Formula, Symmetry, Case, expt., Theory, Remark, Result
L12 TaRh3, Pm-3m, -3.6% uniaxial strain along [110], -, DFT (LDA), -, lowest optical phonon at the zone centre (negative if imaginary) 129.3 cm⁻¹
intermetallic VMo, #227, -, -, DFT-PBEsol, -, bulk modulus 241 GPa
Ga2AlInN3As, #6, -, -, DFT-r2SCAN, -, mean distance from the N site to its 4 nearest neighbours 2.057 Å
intermetallic W3Mo5, #99, -, -, EAM (force field), -, bulk modulus 284 GPa
La4Pb3GeO4, I4mm, on the lattice of La4SnPb3O4, -, DFT-r2SCAN, doubtful, density of states within about 0.4 eV of the Fermi level 0.316 states/eV per atom
1T-hafnium(IV) sulfide, #164, +3% shear deformation between [1-100] and [11-20], -, r2SCAN+rVV10, -, calculated smallest direct gap 2.105 eV
GaBNAs, #187, -, -, SevenNet-0+D3(BJ) (machine-learned potential), doubtful: it relaxed to a cell whose proportions differ from the given one's by over 8%, bulk modulus 77 GPa
monoclinic barium carbonate, -, under an applied pressure of 12 GPa, "BaCO3 (witherite, Pnma) at ambient pressure: density = 4.3 g/cm³", DFT-r2SCAN, -, density 5.617 g/cm³; mean distance to the nearest neighbour 1.562 Å; shortest distance from C to its first shell of neighbours 1.280 Å; longest distance from C to its first shell of neighbours 1.283 Å; change in volume -25.66 %
caesium nitrite, #38, -, -, DFT-PBEsol, -, elastic Debye temperature 164.4 K
Mg6LaHf, P4/mmm, -, -, PET-OMat-S (machine-learned potential), -, elastic constant C44 38.99 GPa; Poisson's ratio (Hill average) 0.236; longitudinal speed of sound in a polycrystal 4.341 km/s; transverse speed of sound in a polycrystal 2.553 km/s; elastic Debye temperature 291.5 K
Ge3Si7, #44, constrained to the Sn3Si7 lattice, -, DFT-r2SCAN, -, mean distance to the nearest neighbour 2.489 Å; mean distance from the Ge site to its 4 nearest neighbours 2.526 Å
Ga3Al2As5, R3m, -, -, DFT-r2SCAN, -, density 4.643 g/cm³; mean distance to the nearest neighbour 2.454 Å; lattice constant a 4.012 Å; lattice constant c 49.10 Å; mean distance from the As site to its 4 nearest neighbours 2.456 Å
intermetallic Ni3Ag3Sn2, #187, -, -, SevenNet-l3i5 (machine-learned potential), -, elastic constant C44 26.83 GPa; Poisson's ratio (Hill average) 0.386; longitudinal speed of sound in a polycrystal 3.943 km/s; transverse speed of sound in a polycrystal 1.702 km/s; elastic Debye temperature 226.3 K
Ba2CuAuO4, P4/mmm, -1% biaxial strain in the (100) plane, -, DFT-PBEsol, -, volume 16 Å³/atom
Pd2La2GeAs, #187, -, -, PET-OMAD-S (machine-learned potential), -, volume 22 Å³/atom
K2ThCu2S4 (potassium thorium copper sulfide), #12, under an applied pressure of 3 GPa, "K2ThCu2S4 (C2/m) at ambient pressure: optical gap = 2.17 eV (at an unstated temperature, by optical spectroscopy)", DFT-HSE06, -, calculated smallest direct gap 1.945 eV
SrCaO2 (strontium calcium oxide), #62, -, -, r2SCAN+D3(BJ)-ATM, -, lowest optical phonon at the zone centre (negative if imaginary) 23.27 cm⁻¹; mean electronic relative permittivity 3.537; long-wavelength refractive index (mean over directions) 1.881
Al7NP6, I-4m2, -, -, PET-OMAD-S (machine-learned potential), -, shear modulus (Hill average) 45.45 GPa; Young's modulus (Hill average) 117.0 GPa; elastic constant C11 161.1 GPa; elastic constant C12 49.36 GPa; elastic constant C13 72.11 GPa; elastic constant C33 117.7 GPa
Ta2WMoN4 (tantalum tungsten molybdenum nitride), #156, -, -, DFT-r2SCAN, -, volume 10 Å³/atom
intermetallic NiGaAl, #216, -, -, SevenNet-0 (machine-learned potential), -, shear modulus (Hill average) 29.51 GPa; Young's modulus (Hill average) 81.56 GPa; elastic constant C11 147.4 GPa; elastic constant C12 98.56 GPa; elastic constant C44 33.52 GPa; Poisson's ratio (Hill average) 0.382
Ca2ThS4 (calcium thorium sulfide), #65, -, -, PBEsol+SOC, doubtful: it includes the strain energy of another functional's geometry, energy of formation -2.0 eV/atom
Y2AsBi, P4/nmm, -, -, r2SCAN+SOC, -, calculated band gap 0.0 eV
Cd3Zn5S8 (cadmium zinc sulfide), #156, -, -, DFT-r2SCAN, -, volume 22 Å³/atom
fluorite-type CuAl2, -, -, -, PET-OMAD-S (machine-learned potential), without LO-TO splitting, top optical phonon 283 cm-1